{"compound": "In2Sc2YN5", "space_group": "R-3m", "system": "(0001) biaxial strain, ε = -0.5%", "method": "PBE", "calculated VBM–CBM gap [eV]": 1.3}
{"compound": "Na2CO3", "space_group": "C2/m", "method": "PBE", "remark": "without LO-TO splitting", "highest phonon wavenumber at q = 0 (without LO–TO splitting) [cm^-1]": 1405, "measured": "Na2CO3 (C2/m): highest zone-centre phonon 1425 cm⁻¹ (film, 80 K, infrared absorption)"}
{"compound": "ordered WTe0.75S1.25", "system": "two-dimensional crystal, ε_biax = -1.5% in plane", "method": "PBEsol", "D(E) averaged from about 0.2 eV below to about 0.2 eV above E_F [states/eV per atom]": 0.272, "E(ε) − E(0) [meV per atom]": 7.170, "average in-plane stress (tensile positive) [N/m]": -2.170}
{"compound": "MgAl", "space_group": "R-3m", "system": "-3% uniaxial strain along [1-100]", "method": "r²SCAN", "D(E) averaged from about 0.2 eV below to about 0.2 eV above E_F [states/eV per atom]": 0.403, "⟨v_F⟩ [10⁵ m/s]": 11.94, "E(ε) − E(0) [meV per atom]": 4.405, "applied uniaxial stress (σ > 0 for tension) [GPa]": -2.662}
{"compound": "CoFe2Mn", "space_group": "P3m1", "method": "SCAN", "D(E) averaged from about 0.2 eV below to about 0.2 eV above E_F [states/eV per atom]": 1.014, "⟨v_F⟩ [10⁵ m/s]": 2.505, "spin polarisation near the Fermi level [%]": -45.94, "maximum atom-resolved spin moment [Bohr magnetons]": 2.872}
{"compound": "Cu4NBr", "space_group": "P-43m", "method": "PBEsol", "remark": "doubtful: the cell is unstable against strain in DFT", "elastic stiffness c11 [GPa]": 69.18, "elastic stiffness c12 [GPa]": 76.74, "elastic stiffness c44 [GPa]": -2.14}
{"compound": "HfTaC2", "space_group": "P2/m", "system": "on the lattice of TiTaC2", "method": "LDA", "D(E) averaged from about 0.4 eV below to about 0.4 eV above E_F [states/eV per atom]": 0.231}
{"compound": "TiBr3", "system": "sheet, -0.75% biaxial strain in its plane", "method": "PBEsol", "workfunction [eV]": 4.9}